fcc Pt: theory against experiment

Transverse speed of sound
- calculated, DFT (LDA): 1.789 km/s
- calculated, BLYP: 1.279 km/s
- calculated, MEAM (force field): 1.753 km/s
- calculated, DFT-PBEsol: 1.752 km/s
- calculated, DFT (r2SCAN): 1.578 km/s
- calculated, DFT-PBE: 1.635 km/s
- calculated, PBE+rVV10L: 1.676 km/s
- calculated, WC: 1.769 km/s
- calculated, OFR2: 1.6 km/s
- calculated, EAM (force field): 1.699 km/s
- calculated, revPBE: 1.547 km/s
- calculated, vdW-DF-C09: 1.631 km/s
- calculated, PBE+D3: 1.71 km/s
- calculated, PW91: 1.597 km/s
- expt.: 1730 m/s, or 1.73 km/s (293 K)

Electron-phonon coupling
- calculated, DFT (r2SCAN): 0.689
- calculated, PBEsol+SOC: 0.46
- calculated, Eliashberg theory (on r²SCAN's linear response, with PBEsol's spin-orbit correction): 0.574
- calculated, DFT-PBEsol: 0.544
- calculated, linear response in r²SCAN: 0.61
- calculated, linear response in PBEsol: 0.49
- expt.: 0.6 (empirical, from tunnelling, Tc and specific heat)

C11
- calculated, SevenNet-0 (machine-learned potential): 279.9 GPa
- calculated, vdW-DF-C09: 333.4 GPa
- calculated, revTPSS: 357 GPa
- calculated, r²SCAN+D4: 342 GPa
- calculated, DFT-PBE: 308.6 GPa
- calculated, SCAN: 346.8 GPa
- calculated, r²SCAN+rVV10: 346.4 GPa
- calculated, AM05: 364.8 GPa
- calculated, DFT-PBEsol: 360.1 GPa
- calculated, CHGNet 0.3.0 (machine-learned potential): 256.3 GPa
- calculated, DFT (r2SCAN): 331.5 GPa
- calculated, vdW-DF3-opt2: 326 GPa
- calculated, DFT (LDA): 374.4 GPa
- calculated, revPBE: 290 GPa
- expt.: 346.7 GPa (fcc, 298 K)
- expt.: 347 GPa (cubic, single crystal, 298 K)
- expt.: 358 GPa (extrapolated to 0 K)
- expt.: 346 GPa (single crystal)